According to r²SCAN+U, CoVO4 in Cmcm has a volume of 11 Å³ per atom.

At the r²SCAN level, CaNiRh2B in P4/mmm shows a volume of 14 Å³ per atom.

At the r²SCAN+rVV10 level, CuHgSCl in Pmma shows a volume of 22 Å³ per atom. In the lab, CuHgSCl (Pbam) shows a volume of 22.36 Å³/atom (diffraction).

At the r²SCAN+rVV10 level, CsGa2Bi2 in I4/mmm shows a volume of 34 Å³ per atom.

At the r²SCAN level, MgGa4Al3 in Pmma shows a volume of 17 Å³ per atom.

At the r²SCAN+U level, K3UGe2O8 in P-3m1 shows a volume of 16 Å³ per atom.

At the r²SCAN level, Pd2PtGa in P4/mmm shows a volume of 15 Å³ per atom.

At the r²SCAN+rVV10 level, Ca2InGaSe5 in Cmc21 shows a volume of 24 Å³ per atom.

At the r²SCAN level, Ag4Ru6O19 in I23 shows a volume of 13 Å³ per atom.

According to r²SCAN, LaRuGeF in P4/nmm has a volume of 18 Å³ per atom.

At the r²SCAN level, PbRh2(SeO3)4 in P1 shows a volume of 14 Å³ per atom.

According to r²SCAN, Mg4TiPt5 in P4/mmm has a volume of 15 Å³ per atom.

According to r²SCAN+rVV10, LiPbAuSe2 in P2/c has a volume of 24 Å³ per atom.

At the r²SCAN+rVV10 level, Rb4Ce3SmS8 in R-3m shows a volume of 29 Å³ per atom.

At the r²SCAN level, La6PdAu2 in P21/c shows a volume of 32 Å³ per atom.

At the r²SCAN level, NdCdGa in P-62m shows a volume of 24 Å³ per atom.

According to r²SCAN, CoRh4Zn2Sn in P4/mmm has a volume of 14 Å³ per atom.

According to r²SCAN, FeRu2Ir3 in P21/m has a volume of 14 Å³ per atom.

At the r²SCAN+U level, Sr2YNi2GaO7 in Ima2 shows a volume of 13 Å³ per atom.

According to r²SCAN+rVV10, TlZnSbSe3 in P21/m has a volume of 28 Å³ per atom.

According to r²SCAN, LaRhSbO in P4/nmm has a volume of 20 Å³ per atom.

At the r²SCAN level, Ni3RhCu2 in C2/c shows a volume of 11 Å³ per atom.

At the r²SCAN level, Zr6RhN in P-1 shows a volume of 19 Å³ per atom.

At the r²SCAN level, LiSc2TaO6 in R3 shows a volume of 12 Å³ per atom.

According to r²SCAN+U, K6FeF12 in R-3 has a volume of 18 Å³ per atom.

At the r²SCAN level, LuAc2SbO7 in Imma shows a volume of 15 Å³ per atom.

According to r²SCAN, Er5Si4 in P21/c has a volume of 22 Å³ per atom. Measurements on it find a volume of 22.14 Å³/atom (diffraction).

According to r²SCAN, Ta4Nb5W2 in P-1 has a volume of 18 Å³ per atom.

According to r²SCAN, CrMnAl in P3m1 has a volume of 14 Å³ per atom.

At the r²SCAN level, SrGe2P2 in P42mc shows a volume of 24 Å³ per atom.

According to r²SCAN, half-Heusler ScPtSb has a volume of 21 Å³ per atom.

At the r²SCAN level, Zr2CP in P63/mmc shows a volume of 16 Å³ per atom.